| Formula | Space group | System | Functional | Result | experimental value |
|---|---|---|---|---|---|
| Rh₆NiAl₅ | #65 | (010)-oriented surface, thickness t = 6.3 Å | DFT (PBEsol) | mean distance to the nearest neighbour 2.519 Å; distance between the film's outermost nuclei 4.349 Å; shortest distance between two atoms 2.492 Å | - |
| Ca₃Pt₂Ge₃ | #11 | - | DFT (PBEsol) | density of states within about 0.4 eV of the Fermi level 0.498 states/eV per atom | - |
| Pd₆Ag₂Ge | #189 | neutral Ag-on-Pd antisite defect (13-fold site), 27 atoms per supercell, pure elements as reference | DFT (PBEsol) | defect formation energy 0.0 eV | - |
| Zr₂ZnIn | #47 | - | WC | lowest optical phonon at the zone centre (negative if imaginary) 118.9 cm⁻¹ | - |
| Ti₂Ir₂Co₂ZnAl | #115 | - | DFT (r2SCAN) | lattice constant a 4.226 Å; lattice constant c 5.979 Å | - |
| V₂GaC | #194 | vanadium-site Al, 1 out of 16 | DFT (r2SCAN) | lattice constant a 2.916 Å; lattice constant c 12.84 Å; mean distance from the doped site to its 3 nearest neighbours 2.052 Å; change in volume per atom 0.474 % | - |
| BeSnSb2 | I-42d | (110) surface, 19.2 Å film | hybrid DFT (HSE06) | ionization potential 4.8 eV | - |
| Sb₆STe₈ | #8 | - | HSE06+D3(BJ) | computed widest gap near the Fermi level 0.641 eV; computed gap between filled and empty levels 0.641 eV | - |
| GdCo2B2 | - | (101) film, about 10 Å thick, with Ir for the outermost Co | HSEsol | work function 5.3 eV | - |
| Sr4PbSe5 | I4/m | - | hybrid DFT (HSE06) | volume 31 Å³ per atom | - |
| La2YRhPd2Sn3 | Amm2 | (010) surface, 19.6 Å film | DFT (PBEsol) | density of states within about 0.2 eV of the Fermi level 0.544 states/eV per atom | - |
| Ruddlesden-Popper barium orthostannate | - | - | DFT (PBEsol) | volume 16 Å³ per atom | volume 16.17 Å³/atom (diffraction) |
| Mn2Ga5 | P4/mbm | (100) surface, 13.0 Å film | DFT (PBEsol) | work function 4.3 eV | - |
| SrPdCuGe₂ | #119 | - | DFT (PBEsol) | density of states within about 0.2 eV of the Fermi level 0.477 states/eV per atom; shear modulus (Hill average) 34.75 GPa; Young's modulus (Hill average) 91.81 GPa; elastic constant C11 144.8 GPa; elastic constant C12 40.49 GPa; elastic constant C13 68.80 GPa | - |
| Hf₂Zr₃Sb₃ | #193 | neutral Sb vacancy, 32-site supercell | DFT (PBEsol) | density of states within about 0.4 eV of the Fermi level 0.791 states/eV per atom | - |
| Ti₄InSiC₂ | #187 | - | SevenNet-0 (machine-learned potential) | lowest optical phonon at the zone centre (negative if imaginary) 70.87 cm⁻¹ | - |